First-principles data

formula; space group; system; measured; functional; remark; result
TaTe4; P4/mcc; +0.8% uniaxial strain along [001]; unstrained TaTe4 (P4/mcc): band gap 0 eV (metallic, no gap); r2SCAN meta-GGA; -; calculated band gap E_g 0.00 eV
CuNb4Sn; I422, #97; lattice parameters set to Nb4CuGa values; -; SevenNet-0 (machine-learned potential); without LO-TO splitting; ω_max(Γ) 285 cm^-1